Computed values

potassium lanthanum tin oxide (KLaSn2O6) [#44], on the lattice of KLaTi2O6 | PBEsol | calculated band-gap energy 3.1 eV
hafnium palladium phosphide (HfPd2P2) [#164] | PET-OMat-S (machine-learned potential) | lowest zone-center optical phonon frequency (negative if imaginary) 112.3 cm-1
beryllium lead sulfide (Be2PbS3) [#164] | TASK | DOS within ~0.2 eV of E_F 0.034 states/eV per atom
La-Hf-Pd compound LaHfPd2 [#123] | MACE-MPA-0 (machine-learned potential) | lowest zone-center optical phonon frequency (negative if imaginary) 44.11 cm-1
lithium cadmium gallium sulfide (LiCd2GaS4) [#121] | PBEsol | electron effective mass 0.21 m_0
dihafnium nitride [#141] | SevenNet-0 (machine-learned potential) | ΔH_f -1.3 eV per atom
magnesium carbodiimide [#166], +0.5% uniaxial strain along [0001] | GW (G₀W₀@r²SCAN) | calculated minimum direct band gap 6.767 eV
ideal β-cristobalite gallium orthophosphate | r²SCANh+SOC | calculated minimum direct band gap 6.196 eV [experiment: GaPO4 (P3121): band gap = 7.1 eV]
rubidium palladium selenide (Rb2PdSe2) [#71] | HSE06 | calculated band-gap energy 1.8 eV
InAl4AsSb4 [R3m], +1.5% uniaxial strain along [11-20], other dimensions held | HSE03 | calculated minimum direct band gap 0.316 eV
hexagonal cadmium(II) telluride | B1WC | lowest zone-center optical phonon frequency (negative if imaginary) 28.35 cm-1
MgZrPtAg [F-43m] | PBEsol | ΔH_f -0.6 eV per atom
Zn3MgS3Se [#156] | HSE06 | calculated minimum direct band gap 2.815 eV
lanthanum bismuth oxide (LaBiO4) [#88] | MS-B86bl | electron effective mass 0.47 m_0
Ba-Ni-Sn compound BaNiSn2 [#166], on the lattice of BaPdSn2 | HSE06 | DOS within ~0.2 eV of E_F 0.336 states/eV per atom | ⟨v_F⟩ 6.245 10⁵ m/s
cadmium mercury zinc telluride (CdHg2Zn2Te5) [#44] | r²SCAN | direction-averaged hole mass m_h (harmonic mean) 0.126 m_0